Computed values

According to rVV10, Al1 In1 S6 Si2 [#8] has a computed band gap of 1.2 eV. According to HSE06+D3, Al1 H2 I5 [#1] has a computed band gap of 4.6 eV. At the DFT-HSE06 level, Cu1 Ga1 Sn1 [#216] (fixed NiGaSn cell) shows a computed band gap of 0.0 eV. At the DFT-PBEsol level, Ge1 La1 [#11] shows a computed band gap of 0.0 eV. In the lab, Ge1 La1 (Pnma) shows a band gap of 0 eV (metallic, no gap). According to DFT-r2SCAN, B1 NaBr has a computed band gap of 5.0 eV. Experiment gives NaBr (Fm-3m) a band gap of 7.1 eV. At the DD-RSH-CAM level, Al1 O4 V1 [#216] ((001)-plane biaxial strain: +2%) shows a computed band gap of 8.1 eV. At the DFT-PBEsol level, Ge1 Si3 Ti3 W1 [#6] shows a computed band gap of 0.0 eV. At the HSE03+SOC level, C1 N2 Ta2 W1 [#6] (fixed Ta2NbCN2 cell) shows a computed band gap of 0.0 eV. According to M06-2X, MgCdHgS3 [Cm] has a computed band gap of 4.4 eV. According to DFT-r2SCAN, O5 Pb1 Ti2 [#59] (pressure: 6 GPa) has a computed band gap of 2.1 eV. According to DFT (LDA), I1 O1 Y1 [#59] has a computed band gap of 2.9 eV. According to DFT-HSE06, ordered Hf0.5Ti0.5Ge2 [#38] ((001)-plane biaxial strain: -1.2%) has a computed band gap of 0.0 eV.